Computed values

compound	symmetry	system	experiment	theory	result
ZrWO5	Pmn21	-	-	DFT (PBEsol)	lattice constant a 3.839 Å; lattice constant b 3.906 Å; lattice constant c 13.39 Å; density 5.872 g/cm³; mean distance to the nearest neighbour 1.896 Å; shortest distance from O to its first shell of neighbours 1.780 Å
Nb₂NiSn₂	Cmce, no. 64	-	-	DFT (PBE)	lattice constant a 5.760 Å; lattice constant b 18.82 Å; lattice constant c 7.219 Å
monoclinic indium germanate	-	pressure: 12 GPa	In2Ge2O7 (C2/m): a = 6.647, b = 8.773, c = 4.918 Å (300 K, X-ray diffraction, on the paper's own axes)	DFT (PBE)	lattice constant a 6.628 Å; lattice constant b 8.539 Å; lattice constant c 4.905 Å; density 5.924 g/cm³; mean distance to the nearest neighbour 1.819 Å; shortest distance from Ge to its first shell of neighbours 1.745 Å
Li₆NBr₃	Fm3̄m, no. 225	pressure: 16 GPa	Li6NBr3 (Fm-3m) at ambient pressure: a = 8.928 Å (powder X-ray diffraction)	DFT (PBEsol)	lattice constant a 8.039 Å; density 3.777 g/cm³; mean distance to the nearest neighbour 2.034 Å; shortest distance from Li to its first shell of neighbours 1.769 Å; longest distance from Li to its first shell of neighbours 1.769 Å; change in volume -25.84 %